First-principles data

In the lab, unstrained Ge (4-layer polytype, P63/mmc) shows a highest zone-centre phonon of 299 cm⁻¹ (powder, Raman). With Tersoff (force field), we obtain for 2H-Ge (uniaxial strain ε = -1% along [11-20]) (remark: without LO-TO splitting) a top zone-centre optical mode of 336 cm⁻¹.
In experiments on unstrained PbSnO3 (Fd-3m), the volume is 15.39 Å³/atom (diffraction). With DFT (PBE), we obtain for PbSnO3 in #38 ((010) plane strained biaxially by +1.5%) a volume of 14.5 Å³ per atom.
With SevenNet-0 (machine-learned potential), we obtain for Ag2MnV3O8 in #160 (remark: not the ground state; without LO-TO splitting) a top zone-centre optical mode of 588 cm⁻¹.
Calculations on KSc3VP4 in #215 (+2.4% biaxial strain in (001), no Poisson relaxation) with DFT-LDA yield an average nearest-neighbor distance ⟨d_NN⟩ of 2.485 angstrom, a shortest bond length from Sc to its first coordination sphere of 2.595 angstrom and a maximum distance from Sc to its first-shell neighbors of 2.597 angstrom.
In experiments on unstrained BeS (F-43m), the band gap is 5.5 eV. Calculations on BeS in #216 (fixed BeSe cell) with HSE06 hybrid DFT yield a calculated band-gap energy of 4.44 eV.
With GW (G0W0 from PBE), we obtain for HfZrGe2O8 in #12 (uniaxial strain ε = +1.5% along [010]) a calculated direct gap E_g,dir of 2.864 eV.
With revTPSS, we obtain for Hf2ZrTiO8 in #121 a volume of 10.9 Å³ per atom.
Calculations on Ru3Co2 in #164 with DFT-LDA yield a magnetization M of 0.34 μB/atom.
Calculations on VPtTe4 in #10 with r²SCAN+rVV10 yield an electronic DOS in a window of about ±0.2 eV centered on the Fermi energy of 0.431 states/eV per atom, a spin polarisation near the Fermi level of 24.11 % and a maximum site-projected spin moment of 1.867 μB.
With SevenNet-0 (machine-learned potential), we obtain for SnSi3 in Pmn21 (remark: without LO-TO splitting) a top zone-centre optical mode of 423 cm⁻¹.
With DFT (PBEsol), we obtain for TiIrSi2 in #47 a D_calc of 9.122 g/cm³, an average nearest-neighbor distance ⟨d_NN⟩ of 2.604 angstrom, a unit cell dimension a of 3.500 angstrom, a b lattice parameter of 3.857 angstrom, a lattice constant c of 3.995 angstrom and an average distance from the Ir site to its 12 nearest neighbors of 2.679 angstrom.
With DFT (PBEsol), we obtain for MnFeAgGe in #216 a volume of 13.6 Å³ per atom.
Calculations on MnFeCo2 in #119 with PET-OMat-S (machine-learned potential) (remark: not the ground state) yield a bulk modulus B of 127 GPa.
Calculations on Hf2TiMoSi4 in #47 with PW91 yield an electronic DOS in a window of about ±0.2 eV centered on the Fermi energy of 0.609 states/eV per atom.
Calculations on ordered In0.25Al0.75N in #6 ((001) plane strained biaxially by +3%) with DFT (PBE) yield a reciprocal of the direction-averaged inverse hole effective mass of 0.727 m0 and a half-trace of the in-plane stress tensor (compression negative) of 9.467 GPa.
Calculations on ordered Sn0.5Si0.5C in #156 with GLLB-SC yield a reciprocal of the direction-averaged inverse hole effective mass of 0.412 m0.
Calculations on antiperovskite MgCCo3 in #221 with DFT (PBEsol) yield a formation energy per atom of -0.12 eV/atom.
Calculations on 211 MAX phase Nb2AlC with DFT (PBE) yield a formation energy per atom of -0.59 eV/atom.
Calculations on ordered Sn0.5Si0.5P in #156 with r2SCAN meta-GGA yield a calculated band-gap energy of 0.98 eV.
Experimentally, unstrained BN (hexagonal, P63/mmc) has a band gap of 6.4 eV (approximate). Calculations on wurtzite BN ((0001) plane strained biaxially by -2.25%) with B3PW91 yield a calculated band-gap energy of 6.82 eV.
With r2SCAN meta-GGA, we obtain for TiBiFe2O6 in R3 (remark: not the ground state) an electronic DOS in a window of about ±0.2 eV centered on the Fermi energy of 0.485 states/eV per atom, a spin polarisation near the Fermi level of -100 % and a maximum site-projected spin moment of 3.917 μB.
Calculations on In2GaSb3 in #156 with PET-OMat-S (machine-learned potential) yield an elastic constant C44 of 16.49 GPa, a Hill-averaged Poisson ratio of 0.286, a theoretical Vickers hardness (H_v, empirical model) of 2.836 GPa, a polycrystalline longitudinal sound velocity of 3.422 km s⁻¹, a S-wave velocity of the polycrystalline material of 1.875 km s⁻¹ and a Debye temperature (elastic) of 191.3 K.
With DFT-LDA, we obtain for ordered Hf0.25Zr0.75O2 in #115 a calculated direct gap E_g,dir of 4.037 eV.
With SevenNet-l3i5 (machine-learned potential), we obtain for Tl2PbSnBr6 in #83 (at a pressure of 4 GPa) a volume of 33.1 Å³ per atom.
With GFN1-xTB (tight binding), we obtain for ordered Sn0.1Ge0.7Si0.2 in #160 ((0001) plane strained biaxially by +1%) an electronic DOS in a window of about ±0.2 eV centered on the Fermi energy of 0.049 states/eV per atom.
With RPBE, we obtain for WMo2 in #12 ((001) plane strained biaxially by -1%) a calculated band-gap energy of 0.00 eV.
With PET-OMat-S (machine-learned potential), we obtain for LuLaFe4 in F-43m a formation energy per atom of -0.01 eV/atom.
With DFT (PBE), we obtain for Ba2MnS3 in #174 (fixed Ba2CuS3 cell) a magnetization M of 0.83 μB/atom.
With PET-OMat-S (machine-learned potential), we obtain for PbSi6C7 in I-4m2 a minimum optical phonon frequency ω_min at the Γ point (imaginary modes negative) of 88.09 cm⁻¹.
In the lab, TiO2 (rutile, P42/mnm) shows a highest zone-centre phonon of 24.78 THz, or 826.6 cm⁻¹ (B2g mode, Raman scattering). Calculations on TiO2 in #180 with DFT (PBE) (remark: without LO-TO splitting) yield a top zone-centre optical mode of 953 cm⁻¹.
Calculations on MnBiTe3 in #12 (+3% shear deformation between [001] and [010]) with DFT-LDA yield a maximum site-projected spin moment of 3.416 μB.
In experiments on CuI (marshite, F-43m), the formation enthalpy is -67.8 kJ/mol (298 K). With DFT-LDA, we obtain for CuI in #156 (remark: doubtful: it includes the strain energy of another functional's geometry) a formation energy per atom of -0.35 eV/atom.